In the lab, BaCdO2 (Pnma) shows a volume of 16.86 Å³/atom (diffraction).
Task: estimate the r²SCAN+U result for BaCdO2 (P-4m2).
Answer: V/N 18 A^3/atom

Q: What does r2SCAN give for PtCu3Be4 (Im-3m)?
A: The V/N is 10 A^3/atom.

Q: What does r²SCAN+rVV10 give for AlZr3Ge2Te3 (P3m1)?
A: The modulus of rigidity is 29 GPa and the elastic modulus (E) is 74 GPa.

Task: estimate the r2SCAN result for Ba4Zn3GeF16 (P1).
Answer: V/N 15 A^3/atom

Task: estimate the r2SCAN result for LuCuHfS4 (210) (P4122).
Answer: surface energy per unit area 0.8 J/m^2

Q: What does r2SCAN give for Rb2MgZn2Si2H12 (0001) (R-3m)?
A: The ionization potential is 6.2 eV.

Task: estimate the r²SCAN+rVV10 result for ordered W0.6Mo0.4O3 (Cc).
Answer: total magnetic moment per atom 0.0 Bohr magnetons per atom

Q: What does r2SCAN give for the (100) surface of half-Heusler LuPtSb (F-43m)?
A: The electron work function is 3.8 eV.

Task: estimate the r2SCAN result for ordered Na0.125Li1.875O (F-43m).
Answer: mass density 2.10 g/cm³, E_hull (compound itself excluded from the hull) 35 meV atom⁻¹ and cohesive energy 3.89 eV/atom

Q: What does r2SCAN give for Ti2WC3 (P63/mmc) (spin polarization neglected)?
A: The enthalpy of formation is -0.6 eV/atom.

Q: What does HSE06 give for Y4Ga2O9 (C2/m)?
A: The total magnetic moment per atom is 0.0 Bohr magnetons per atom.

Task: estimate the r2SCAN result for A15 triniobium germanide (remark: the magnetic order is undecided).
Answer: maximum magnetic moment on an individual atom 0.09 μ_B, magnetisation μ0M 0.09 T, magnitude of the spin polarization at the Fermi level 9 % and ferromagnetic stabilization energy relative to the lowest competing magnetic order 1 meV per magnetic atom